DFT results

clean RuAl(110), surface Ru atom (bonded to 6 Al and 4 Ru, and to N of the adsorbate; 0.3 Å above the adsorbate-free surface's top heavy atom; one of 2 alike) beside intact adsorbed Ta(NMe2)5, coverage 1.00 × 10¹⁴ cm⁻² by r²SCAN ΔSCF on r²SCAN+rVV10 geometries (remark: its lab check passed, but had no case like this; at best metastable, as a reacted form is lower) -> XPS chemical shift of Ru 3d5/2 from the substrate component 0.35 eV, initial-state term of ΔEB(Ru 3d5/2) relative to the substrate line 0.42 eV, relaxation contribution to the Ru 3d5/2 chemical shift with respect to the substrate peak -0.07 eV
Cu (space group Fm-3m), in shear on (110) along [1-10], other stresses relaxed by r²SCAN -> d_min(Cu–Cu) at peak stress (neighbor pairs of the unstrained lattice) 2.47 Å, maximum Cu-Cu distance at maximum stress among pairs that are neighbors at zero strain 2.64 Å
free-standing (110) slab of polar orthorhombic (Pca21) HfO₂ with 8 cation layers, polar c axis, 1 O adsorbed as peroxide per 36 Å² cell on each surface by PBEsol on r²SCAN+rVV10 geometries (remark: not checked against measurements) -> surface formation energy (mean of both faces, relative to the crystal and free O2 at 0 K) 1.65 J m⁻², E_form from bulk monoclinic P21/c and free molecular O₂ at 0 K 530.1 meV per cation, energy of the parent bulk crystal relative to the bulk monoclinic (P21/c) phase 60.0 meV per cation, ΔE_rxn for bare film + O₂ → surface peroxide, per O added (negative if exothermic) -0.070 eV, abs(E_vac(top face) − E_vac(bottom face)) 1.72 eV
amorphous oxide with a metal composition of In:Ga:Zn = 1:2:1, O atom (bonded to 1 In, 1 Ga and 1 Zn; 2.75 Å from the defect) at an O vacancy holding one H (charge +1; as H on metal; the missing O was bonded to 2 In and 1 Ga; nearest metals In at 2.0 Å, In at 2.1 Å, Ga at 3.0 Å, In at 3.3 Å and Zn at 3.3 Å) by r²SCAN (remark: not checked against measurements; a learned potential made the glass; without the cell's charged background, about 0.2 eV higher per unit of positive charge; with the core hole its sign may differ) -> initial-state O 1s core-level binding energy shift relative to the O average in the defect-free film -0.32 eV, defect-induced initial-state shift in the O 1s binding energy of the same atom 0.12 eV
intermediate formed when AlH(CH₃)₂ undergoes gas-phase ligand exchange with Al(C₂H₅)₃ to yield AlH(C₂H₅)(CH₃) and Al(C₂H₅)₂(CH₃), spin multiplicity 1, containing both the breaking and the forming bonds by r²SCAN-D4//ωB97X-D3(BJ) (remark: not checked against measurements) -> 298 K enthalpy referenced to the isolated reactants -100.4 kJ mol⁻¹
ion-pair production in the gas phase (e + HfCl(NH₂) → HfCl⁺ + NH₂⁻ + e) by CCSD(T)//ωB97X-D3(BJ) (remark: not checked against measurements; the spin-orbit correction may lower a closed shell slightly too much) -> thermodynamic threshold (T = 0 K) 10.93 eV
H-covered Si(001)-2×1, reaction SiHCl3(g) + H* → SiHCl2* + HCl(g) (exchange with a surface group; the two bonds swap partners) at a surface Ge atom next to Si, 2.36 nm² cell by transition-state theory on RPBE//r²SCAN+rVV10 (remark: not checked against measurements) -> log10 of the gas-surface reaction rate in s⁻¹ per free site at a reactant gas pressure of 1 Torr and 400 °C -16.5, log10 of the gas-surface reaction rate in s⁻¹ per free site at a reactant gas pressure of 1 Torr and 600 °C -12.2, log10 of the gas-surface reaction rate in s⁻¹ per free site at a reactant gas pressure of 1 Torr and 800 °C -9.4, log10 of the gas-surface reaction rate in s⁻¹ per free site at a reactant gas pressure of 1 Torr and 1000 °C -7.4
reaction Rh(CH2CHCHCH)(Cp)* → Rh(Cp)* + CH2CHCHCH* on Rh(111) by RPBE//rev-vdW-DF2 -> Ea from the adsorbed reactant 0.16 eV
NF₃ adsorbed on the hydroxylated bixbyite Y₂O₃ (111) surface (3.1 bridging OH nm⁻²), coverage 0.52 per nm², reacted: split into NO (with O from the surface, on O and Y) and 3 × F (on Y), 3 F-N bonds opened by RPBE-D3//r²SCAN+rVV10 (remark: not checked against measurements; other products may be lower) -> adsorption energy of the reacted state relative to the gas-phase molecule (negative if exothermic) -5.85 eV
reaction SiBr* → Br* + Si* on Si-terminated HfSi(210) (axes b < c < a) by r²SCAN+rVV10//rev-vdW-DF2 (remark: not checked against measurements) -> reaction energy relative to isolated adsorbed species, without coadsorbate interactions -0.54 eV
(101) face of alpha-cristobalite SiO₂ carrying 4.9 hydroxyls per square nanometre as single silanols, C atom (in a molecule with no bond to the surface; bonded to 3 H and C; one of 2 alike) of intact adsorbed acetylacetone (enol), coverage 0.61 × 10¹⁴ cm⁻² by r²SCAN+rVV10 -> shortest C–H bond 1.09 Å, longest C–H bond length 1.10 Å, bond length d(C-C) 1.49 Å, z coordinate relative to the highest non-hydrogen atom of the slab without adsorbate 1.3 Å
the gas-phase reaction InH2(CF3) → InH(CF3) + H by PBE0-D3(BJ) (remark: not checked against measurements) -> bond dissociation enthalpy at 298 K 284.0 kJ mol⁻¹, ΔS of reaction at T = 298 K and p = 1 bar 112 J/(mol K)
TiN(001)/a-ZrO₂/TiN(001) stack, model's only Ti atom bonded to five N in the electrode in a stack by PBEsol on r²SCAN geometries (remark: atoms' shifts narrowly missed their lab check; one small model of the interface; the stack has a lower, rebuilt form) -> initial-state core-level binding-energy shift (CLS) of Ti 2p relative to the mean for the electrode's interior sites -0.21 eV
wurtzite ZnO (space group P63mc), Sc on Zn's site, charge +1, no free-carrier scattering, averaged over directions by HSE06 (partly with r²SCAN force constants) + T-matrix and Boltzmann transport (remark: the same calculation in r2SCAN missed its lab check on dopants that give free carriers; the defect's scattering is probably a little low) -> defect density required to reduce the lattice thermal conductivity by 10% at 300 K 7.5e+19 per cm³
amorphous oxide with a metal composition of In:Ga:Zn = 3:1:2, In atom (bonded to 5 O at 2.04 to 2.26 Å), defect-free, melt-quenched sample 6 by HSE06 on r²SCAN geometries (remark: such values missed their lab check, which had only other elements; a learned potential made the glass) -> ¹¹⁵In NQCC (C_Q) 172 MHz
Al7BN8 (space group Cm), Ga on B's site, an ordered alloy, with the pure elements as reservoirs by r²SCAN with HSE06 band edges (remark: not converged with the cell's size; not checked against measurements) -> formation energy (EF = Eg/2) -0.91 eV, stable charge state q at midgap EF 0.00 e
L21 Rh₂CuSn by RPBE -> cell length a 6.2627 Å [experimental value: a = 6.146 Å (diffraction)]
aqueous Ge-O scission with H₃PO₄ as the etching species (Ge(OH)F₂-OGe(OH)₃ cluster for GeO₂), microsolvated by 3 extra waters, 1 mol/L etchant, associative route by LC-ωPBE-D3(BJ)/SMD//B3LYP-D4 (remark: this method missed its lab check) -> Int3 adduct free energy vs. free reactants (25 °C) -3.3 kJ mol⁻¹, G(INT4, adduct) − G(separated reactants) at 25 °C 7.8 kJ mol⁻¹, free energy of TS5 (Ge-O bond breaking) at 25 °C with respect to the separated reactants 10.5 kJ mol⁻¹, ΔGPC relative to isolated reactants (T = 25 °C) -0.5 kJ mol⁻¹
neutral Ar atom interacting with a neutral Ru atom in vacuum, zero of energy at infinitely separated atoms, lowest electronic state obtained by scalar-relativistic r²SCAN (remark: not checked against measurements) -> potential energy of interaction with the atoms 3.25 Å apart 0.011 eV
clean (001) face of TiSi₂ in the C54 structure, C atom (bonded to 3 H and In, and to Ti of the surface) of intact adsorbed InMe3, coverage 0.64 × 10¹⁴ cm⁻² by PBEsol ΔSCF on r²SCAN+rVV10 geometries (remark: not checked against measurements; the thin slab distorts; the surface is metastable, as it has a lower form; at best metastable, as a reacted form is lower) -> C 1s core-level shift (CLS) referenced to C with 3 H and one In as bonded neighbors in the free TMIn molecule, corrected by adding the work function of the adsorbate-free surface -1.99 eV
wurtzite-structure Al₀.₇₅Sc₀.₂₅N with 16.7% of its cation sites occupied by La, (0001) thin film, -3% epitaxial strain, one Al₂₈Sc₁₂La₈N₄₈ SQS supercell, lowest unconstrained path found for ferroelectric switching of 48 f.u. by LDA (remark: not checked against measurements; the path passes a structure below both polar states; the saddle is unconfirmed) -> ΔEsw (switching barrier) 19.8 meV per formula unit
elementary step C₂H₂* → CHC* + H* on β-Mo₂N(001) (Mo/N termination) by rev-vdW-DF2 -> C-H bond length in the transition state (breaking bond) 1.57 Å, absolute value of the transition-state imaginary frequency, frozen slab 766 cm⁻¹, net QTAIM charge on the adsorbate in the transition state -1.11 e, ZPE correction to the forward barrier -0.10 eV
antipolar orthorhombic (Pbca) Hf0.5Zr0.5O2, clamped to the polar phase's (111) plane at -2% biaxial strain, in its own lowest orientation, one quasi-random Hf16Zr16O64 cell by LDA (remark: not checked against measurements) -> min(apc, bpc, cpc) 4.940 Å, second-longest pseudocubic lattice parameter 4.981 Å, pseudocubic long-axis length 5.153 Å
(211) TB in β-Sn by r²SCAN (remark: not checked against measurements; r2SCAN puts another bulk phase lower; a lower structure may exist; the work of separation may be too high; the cut leaves faces that lie above the crystal's plain ones; may depend on the cell's size) -> separation energy 0.94 J m⁻²
wurtzite-structure Ga₀.₇₅Sc₀.₂₅N with 50% of its cation sites occupied by Al, zero external stress, random alloy modelled by one Al₂₄Sc₁₂Ga₁₂N₄₈ SQS by r²SCAN (remark: the same calculation in r2SCAN+rVV10 missed its lab check) -> ε∞ perpendicular to c 5.06, ε∞ (E ∥ c) 5.24
orthorhombic (Pca2_1) ZrO₂(001) ferroelectric capacitor with Al(111) electrodes at zero bias, 8 cation layers thick, fcc Al strained to match the film, abrupt interfaces, single domain, polarization referenced to cubic fluorite by RPBE on r²SCAN+rVV10 geometries (remark: the same calculation in r2SCAN+rVV10 missed its lab check; the electrode is strained by up to 6.5%; includes any change in the interface's bonding) -> change in electron barrier height on polarisation reversal (pointing away from the electrode minus towards it) -0.07 eV
otherwise H-covered Si(001)-2×1, with one As atom just under the site, reaction SiH2Cl2(g) → SiH2Cl* + Cl* (dissociative adsorption) at the two atoms of one dimer (bare Si and bare Si), 2.36 nm² cell by r²SCAN+rVV10 -> ΔZPE‡ (transition state minus adsorbed state) -0.01 eV, zero-point energy correction to the transition-state energy relative to the separated reactants 0.00 eV, change in zero-point energy on adsorption, before reaction 0.01 eV, ΔZPE of reaction (separated reactants → product) 0.02 eV
sapphire (Al₂O₃), complex of a F atom occupying an O lattice site and a C atom occupying an Al lattice site, charge +2, atom: O with 1 C at 1.31 Å and 1 Al at 2.03 Å, 1.3 Å from the defect by HSE06 ΔSCF on r²SCAN geometries (remark: such values missed their lab check) -> O 1s core-level binding energy shift from the defect-free crystal 3.24 eV
AlEt3 adsorbed on Ir(111), with a quarter layer of O in fcc hollows (2×2), molecular adsorbate, areal density 0.98 nm⁻² by r²SCAN+rVV10 (remark: at best metastable, as a reacted form is lower in r2SCAN+rVV10) -> adsorbate net charge from Bader analysis 0.48 e, work function change upon adsorption -0.82 eV
pristine β-Si₃N₄(0001), C atom (bonded to H, N and C, and to N of the surface; one of 2 alike) of intact adsorbed pyridine, coverage 0.67 × 10¹⁴ cm⁻² by r²SCAN on r²SCAN+rVV10 geometries (remark: the surface is metastable, as it has a lower form) -> atoms-in-molecules (AIM) charge on C in the ground state 0.63 e, C Bader charge (core-hole state, incl. hole charge) -0.46 e, increase in the adsorbate's Bader electron population with the core hole (an overestimate of the charge transfer) 0.77, difference between the highest and lowest initial-state C 1s shifts of like atoms 0.32 eV
elementary step CCO* → C2* + O* on O-covered Ru(0001) with 13.8 preadsorbed O atoms per nm², slab cell with a surface area of 1.02 nm² by harmonic transition-state theory on optB88-vdW//rev-vdW-DF2 (remark: the same calculation in rev-vdW-DF2 missed its lab check on clean surfaces' barriers) -> log10(kf/s⁻¹) at 200 °C -34.6, log10(kf/s⁻¹) at 300 °C -26.5, log10(kf/s⁻¹) at 400 °C -20.7, log10 of the reverse rate constant in s⁻¹ at 300 °C, per site at unit coverages 6.5
adsorbate layer of NH on NiSi₂(111) with Si termination, slab cell with a surface area of 1.15 nm² by RPBE//rev-vdW-DF2 (remark: not checked against measurements; the surface itself rearranges; at best metastable in rev-vdW-DF2) -> average formation energy per adsorbate with respect to NH₃ and H₂ gases, 9.5 adsorbates/nm² 0.47 eV, average formation energy per adsorbate with respect to NH₃ and H₂ gases, 13.0 adsorbates/nm² 0.70 eV